Calculations on NbOBr2 (C2/m) with SCAN+rVV10 yield a volume of 22.7 Å³ per atom.
Calculations on monoclinic Hf2CN (C2/m) (at 3 GPa) with PET-OMat-S (machine-learned potential) yield a volume of 12.0 Å³ per atom.
With vdW-DF-cx, we obtain for tetragonal CSe2 (carbon diselenide) (P42/mnm) a volume of 30.1 Å³ per atom.
Calculations on trigonal TiWS2Se2 (P-3m1) with GFN1-xTB (tight binding) (remark: doubtful: it relaxed to a cell whose proportions differ from the given one's by over 8%) yield a volume of 17.6 Å³ per atom.
Calculations on WTi4 (C2/m) with MACE-MPA-0 (machine-learned potential) yield a volume of 16.7 Å³ per atom.
With rVV10, we obtain for CdAsI (P21/m) (-1.5% biaxial strain in the (001) plane) a volume of 34.3 Å³ per atom.
Calculations on A15 Ti3Ir (+1% uniaxial strain along [001]) with HSE06 yield a volume of 15.4 Å³ per atom. Experimentally, unstrained Ti3Ir (Pm-3n) has a volume of 15.71 Å³/atom (diffraction).
With PBEsol, we obtain for hexagonal CdAl2C (P63/mmc) a volume of 14.3 Å³ per atom.
With LDA, we obtain for LaTi2B2 (I4/mmm) a volume of 15.6 Å³ per atom.
Calculations on orthorhombic SrCd2Pt (Cmcm) with PBEsol yield a volume of 23.2 Å³ per atom.
Calculations on tetragonal Mg3BN3 (magnesium boronitride) (P4/mmm) (+2% biaxial strain in the (001) plane) with LDA yield a volume of 10.6 Å³ per atom. As measured, unstrained Mg3BN3 (P63/mmc) has a volume of 12.46 Å³/atom (diffraction).
With PBEsol, we obtain for orthorhombic Ag2SiSe3 (Cmc21) a volume of 23.9 Å³ per atom.
Calculations on triclinic Sn4SbAs2 (P1) with PBEsol yield a volume of 29.4 Å³ per atom.
Calculations on Ga4Al4As6BiSb (Pm) with r2SCAN yield a volume of 24.7 Å³ per atom.
With EAM (force field), we obtain for trigonal Co2NiCu3 (P3m1) a volume of 11.5 Å³ per atom.
Calculations on Na3K3Zn2NiO6 (P31m) with r2SCAN yield a volume of 20.2 Å³ per atom.
With HSE06, we obtain for Pt2Al3 (P-3m1) (-2.4% uniaxial strain along [0001]) a volume of 15.7 Å³ per atom.
With PET-OMAD-S (machine-learned potential), we obtain for trigonal NbMoAlC (P-3m1) a volume of 13.7 Å³ per atom.
Calculations on orthorhombic ordered AgTe0.5S0.5 (Cmc21) with optPBE-vdW yield a volume of 25.8 Å³ per atom.
With HSE06, we obtain for monoclinic Ba6SSe3Te2 (C2/m) (-1.6% biaxial strain in the (100) plane) a volume of 37.2 Å³ per atom.
Calculations on Ru6PtNi2 (P-3m1) (at 6 GPa) with LDA yield a volume of 12.6 Å³ per atom.
Calculations on hexagonal CuMoF6 (P63/mmc) with PET-OMat-S (machine-learned potential) yield a volume of 15.5 Å³ per atom.
With PBEsol, we obtain for Fe12Mn3Ni (Pm-3m) a volume of 10.8 Å³ per atom.
Calculations on cubic PuCo2 (Fd-3m) with mBEEF (remark: doubtful) yield a volume of 14.6 Å³ per atom. Experimentally, PuCo2 (Fd-3m) has a volume of 14.55 Å³/atom (diffraction).
With r2SCAN, we obtain for BaPbTi2O6 (Amm2) (+2.4% uniaxial strain along [010]) a volume of 13.0 Å³ per atom.
With LDA, we obtain for MgCd3STe3 (R3m) a volume of 30.8 Å³ per atom.
Calculations on Nb5Ge3 (I4/mcm) (at 10 GPa) with HSE06 yield a volume of 15.9 Å³ per atom.
Calculations on CaBiSeS (R3m) with PBEsol yield a volume of 25.5 Å³ per atom.
With PET-OMAD-S (machine-learned potential), we obtain for Sc2Bi2TeSe (P4mm) a volume of 25.3 Å³ per atom.
Calculations on tetragonal RuIr8 (I4/mmm) (-1.5% uniaxial strain along [100]) with r2SCAN yield a volume of 14.1 Å³ per atom.
With PBEsol, we obtain for tetragonal Ce2Ir3PdSi4 (P-4m2) (at 5 GPa) a volume of 16.4 Å³ per atom.
Calculations on cubic TaSn (F-43m) with r2SCAN yield a volume of 31.1 Å³ per atom.